DFT results

Compound & Symmetry & System & experiment & Theory & Remark & Result \\
\hline
Cs2Ge2Cl3Br3 & P-4m2 & - & - & PET-OMAD-S (machine-learned potential) & - & lowest q = 0 optical phonon frequency ν$_{opt}$ (minus sign if imaginary) -135.9 cm-1 \\
CsRbGe2Br6 & P4/mmm & - & - & PBE & - & directionally averaged hole effective mass (harmonic mean) 0.076 m₀ \\
Hf$_3$SSe$_4$Te & Cm & - & - & PBE & doubtful: it includes the strain energy of another functional's geometry & enthalpy of formation -1.3 eV/atom \\
BaCaW2O8 & I-4 & on the lattice of BaSrW2O8 & - & PBEsol & - & mean nearest-neighbour distance 1.941 Å; avg. NN distance at the Ca site (8 neighbors) 2.600 Å \\
SiPN3 & Amm2 & - & - & PBE & - & calculated energy band gap 1.3 eV \\
Ca$_3$F$_8$Pb & Cmmm & (001) in-plane biaxial strain of +3% & - & PBEsol & - & strain energy 10.03 meV per atom; average in-plane stress (tensile positive) 3.585 GPa \\
BiLi$_2$NbO$_6$ & R3 & - & - & MACE-MPA-0 (machine-learned potential) & - & elastic stiffness constant C$_{44}$ 17.85 GPa; Poisson's ratio (Voigt–Reuss–Hill average) 0.328; longitudinal sound speed in the polycrystalline material 4.553 km s⁻¹; shear sound speed (polycrystalline) 2.305 km s⁻¹; Debye temperature derived from elastic moduli 332.0 K \\
B1 lithium chloride & - & (001) biaxial strain, ε$_∥$ = +2%, ε$_⊥$ = 0 & unstrained LiCl (rock salt, Fm-3m): band gap 9.4 eV (mostly low-temperature values) & HSE06 & - & calculated min. direct gap 7.709 eV \\
rubidium hexaiodostannate(IV) (Rb$_2$SnI$_6$) & Fm$\bar{3}$m & (001) in-plane biaxial strain of +1.2% & - & HSE06 & - & calculated min. direct gap 0.912 eV \\
Mo$_3$Te$_8$W & Imm2 & (010) in-plane biaxial strain of -0.8% & - & rVV10 & - & strain energy 1.481 meV per atom; average in-plane stress (tensile positive) -1.129 GPa \\
FeNi$_6$Pt & Pmm2 & (001) in-plane biaxial strain of -0.5% & - & PBE & - & total magnetic moment per atom 0.9 Bohr magnetons per atom \\
In$_3$Ni$_2$ & P$\bar{3}$m1 & (11$\bar{2}$0) in-plane biaxial strain of +0.5% & unstrained In3Ni2 (P-3m1): volume 17.65 Å³/atom (diffraction) & LDA & - & mean atomic volume 17 Å³/atom \\